DFT (r2SCAN) gives TiIrO$_4$ in Cmmm, #65 (remark: doubtful: it includes the strain energy of another functional's geometry) a formation energy of -2.07 eV/atom.

hybrid DFT (HSE06) predicts that ordered PbS$_{0.5}$Se$_{0.5}$ in P3m1, #156 has a calculated smallest direct gap of 1.629 eV. Experimentally, PbS0.5Se0.5 (alloy, Fm-3m) has a band gap of 0.33 eV (300 K).

EAM (force field) gives Ta3Mo in P4/mmm (-0.75% biaxial strain in the (001) plane) (remark: without LO-TO splitting) a highest phonon wavenumber at q = 0 (without LO–TO splitting) of 202 cm⁻¹.

rigid-ion Morse (force field) predicts that TiSiO$_4$ in Cmmm, #65 ((001) plane strained biaxially by +1.6%, remaining dimensions unchanged) has an E$_{strained}$ − E$_{unstrained}$ of 8.212 meV per atom and an average in-plane stress (tensile positive) of 8.334 GPa.